How well do first-principles methods describe BaSm2CoO5 (Immm)?

### Volume
| source | value | notes |
|---|---|---|
| expt. | 14.54 Å³/atom | diffraction |
| r2SCAN+U | 14.53 Å³/atom | calculated |
| DFT-HSE06 | 14.45 Å³/atom | calculated |
| DFT-PBE | 14.61 Å³/atom | calculated |